Task: estimate the SevenNet-l3i5+D3(BJ) (machine-learned potential) result for monoclinic La3BiO3 (space group No. 12) (remark: without LO-TO splitting).
Answer: top zone-centre optical mode 432 1/cm

Q: What does GFN1-xTB (tight binding) give for Nb (ε_biax = -2% in the (001) plane)?
A: The strain energy is 6.020 meV/atom and the ⟨σ_∥⟩ (tension positive) is -2.640 GPa.

Q: What does r²SCAN+SOC give for hexagonal Ba2Zn2SiAl (space group No. 187)?
A: The formation energy per atom is -0.3 eV per atom.

Task: estimate the DFT-HSE06 result for cubic YGaF6 (space group No. 225) (ε_biax = -2% in the (001) plane).
Answer: theoretical bandgap energy 9.2 eV

Q: What does DFT-HSE06 give for tetragonal VAgZn2 (space group No. 123)?
A: The formation energy per atom is 0.0 eV per atom.

Q: What does MACE-MPA-0 (machine-learned potential) give for rhombohedral GaGePb (space group No. 166) (remark: without LO-TO splitting)?
A: The top zone-centre optical mode is 214 1/cm.

Task: estimate the r²SCAN+rVV10 result for HfTiSe2Te2 (space group P3m1) (+2% biaxial strain in the (0001) plane, other dimensions held).
Answer: lowest zone-centre optic mode frequency (negative when imaginary) 20.20 1/cm

Task: estimate the rVV10 result for I8BrCl3 (space group P1) (-2.25% biaxial strain in the (100) plane).
Answer: strain energy 2.531 meV/atom and ⟨σ_∥⟩ (tension positive) -0.494 GPa

Task: estimate the DFT-HSE06 result for AgPSe (space group Pnma) (remark: doubtful: it includes the strain energy of another functional's geometry).
Answer: formation energy per atom -0.1 eV per atom

Q: What does r²SCAN+D3(BJ) give for rhombohedral Cs2KAl3Bi3H3 (space group No. 146) (remark: doubtful)?
A: The ε(0) is 11.

Task: estimate the r²SCAN+D3(BJ) result for rhombohedral Sn3SeS5 (space group No. 146) (-1.5% uniaxial deformation along [11-20]).
Answer: mean atomic volume 23 Å3/atom

Q: What does rVV10 give for rhombohedral H6O2ICl (space group No. 160) (ε_biax = -3% in the (0001) plane)?
A: The lowest zone-centre optic mode frequency (negative when imaginary) is 70.46 1/cm.

Q: What does DFT-PBEsol give for trigonal Bi3Sb2Te (space group No. 164)?
A: The mean atomic volume is 32 Å3/atom.

Q: What does DFT-HSE06 give for monoclinic Ag2HgSnS3Se (space group No. 8) (+2% uniaxial deformation along [010])?
A: The mean atomic volume is 26 Å3/atom.

Q: What does DFT-HSE06 give for monoclinic Y2C3N6 (space group No. 12) (ε_biax = -3% in the (001) plane) (remark: without LO-TO splitting)?
A: The top zone-centre optical mode is 2150 1/cm.

Task: estimate the DFT-HSE06 result for orthorhombic SrInAgSe3 (space group No. 63).
Answer: electron band mass 0.12 m_0

Q: What does DFT-PBEsol give for tetragonal SrCdZn (space group No. 129)?
A: The C33 is 50.21 GPa, the C44 is 22.23 GPa, the Poisson's ratio (Hill) is 0.294, the polycrystalline longitudinal sound velocity is 3.255 km/s, the polycrystalline transverse sound velocity is 1.758 km/s and the Debye temperature from elastic constants is 196.5 K.

Experiment gives GeS2 (I-42d) at ambient pressure a volume of 22.88 Å³/atom (diffraction).
Q: What does DFT (LDA) give for tetragonal GeS2 (space group No. 122) (P = 6 GPa)?
A: The mean atomic volume is 19 Å3/atom.

Q: What does DFT-r2SCAN give for Cr2Mn3Al (space group P4/mmm)?
A: The lattice parameter a is 2.809 Å, the c-axis lattice parameter is 8.530 Å, the density is 7.298 g/cc, the mean nearest-neighbor separation is 2.397 Å, the minimum distance from Cr to its nearest neighbors is 2.349 Å and the longest Cr–X distance (X = first-shell neighbor) is 2.453 Å.

Task: estimate the DFT-r2SCAN result for rhombohedral Ag3TaS3Se (space group No. 160).
Answer: mean atomic volume 29 Å3/atom

Q: What does SevenNet-0 (machine-learned potential) give for orthorhombic TaRh2B4 (space group No. 71) (remark: doubtful: it relaxed to a cell whose proportions differ from the given one's by over 8%; without LO-TO splitting)?
A: The top zone-centre optical mode is 628 1/cm.

When SiO2 (P3221) is measured, the volume is 13.03 Å³/atom (diffraction).
Q: What does DFT-HSE06 give for beta-cristobalite SiO2 (space group No. 122)?
A: The mean atomic volume is 15 Å3/atom.

Task: estimate the r²SCAN+D3(BJ) result for monoclinic SbAsTe3 (space group No. 8).
Answer: formation energy per atom -0.1 eV per atom

Q: What does vdW-DF-cx give for NaLiCdSnTe4 (space group I-4)?
A: The bulk elastic modulus is 23 GPa.